DFT results

[PET-OMat-S (machine-learned potential)] Ge1 Ru2 Si1 (P21): cell volume per atom = 14.0 Å^3/atom
[LDA] ruthenium molybdenum nitride (RuMoN2) (R-3m), under an applied pressure of 2 GPa: cell volume per atom = 9.5 Å^3/atom
[r2SCAN+D3(BJ)] Al2 N1 P1 (P-6m2): cell volume per atom = 16.3 Å^3/atom
[PBE] delafossite CuTaN2 (R-3m): cell volume per atom = 12.6 Å^3/atom; vs measured: volume 12.38 Å³/atom (293 K, diffraction)
[r²SCAN] Ge1 In2 O7 Si1 (Cm): cell volume per atom = 12.5 Å^3/atom
[PBE] Hf4MoN5 (R-3m): cell volume per atom = 11.4 Å^3/atom
[PBE+D3] InBNP (P3m1), at 12 GPa: cell volume per atom = 12.9 Å^3/atom
[PBE] tantalum niobium vanadium oxide (Ta2NbVO10) (Pm), +2% [100] uniaxial strain: cell volume per atom = 14.0 Å^3/atom
[PBEsol] W3Ag intermetallic (Cmmm), under an applied pressure of 3 GPa: cell volume per atom = 15.7 Å^3/atom
[PBEsol] titanium cadmium silicide (Ti2CdSi) (Imma): cell volume per atom = 15.9 Å^3/atom
[MACE-MPA-0 (machine-learned potential)] ZrP2 (zirconium diphosphide) (Pnma): cell volume per atom = 16.2 Å^3/atom; vs measured: volume 16.69 Å³/atom (diffraction)
[PBEsol] WTi3O8 (C2/m) (remark: doubtful): cell volume per atom = 10.6 Å^3/atom
[PBEsol] molybdenum ruthenium silicide (MoRuSi) (F-43m): cell volume per atom = 15.9 Å^3/atom
[r2SCAN+D3(BJ)-ATM] Al2 In1 P2 Sb1 (P3m1): cell volume per atom = 24.7 Å^3/atom
[SevenNet-0 (machine-learned potential)] manganese silver zinc nitride (Mn6AgZnN2) (P4/mmm), +3% [110] uniaxial strain: cell volume per atom = 12.2 Å^3/atom
[vdW-DF-cx] B2 TiOs (Pm-3m): cell volume per atom = 14.5 Å^3/atom; vs measured: volume 14.61 Å³/atom (diffraction)
[r²SCAN] CuTaS3 (Pnma): cell volume per atom = 19.9 Å^3/atom; vs measured: volume 19.80 Å³/atom (diffraction)
[r²SCAN] HfZrO4 (HZO) (Pmmn), (001) biaxial strain, ε = -1.5%: cell volume per atom = 10.9 Å^3/atom
[PBE] Ge1 Pd4 Si1 (P-6m2), under an applied pressure of 3 GPa: cell volume per atom = 14.6 Å^3/atom
[PBEsol] CrCo2Al (Fm-3m), +0.5% biaxial strain in the (111) plane: cell volume per atom = 11.3 Å^3/atom
[rev-vdW-DF2] AgAu3C8 (Amm2): cell volume per atom = 12.8 Å^3/atom
[LDA] rutile niobium dioxide: cell volume per atom = 11.4 Å^3/atom; vs measured: NbO2 (I41/a): volume 11.71 Å³/atom (diffraction)
[PBEsol] LiHgSn intermetallic (P63/mmc): cell volume per atom = 22.0 Å^3/atom
[GFN1-xTB (tight binding)] rock-salt germanium carbide (Fm-3m): cell volume per atom = 10.6 Å^3/atom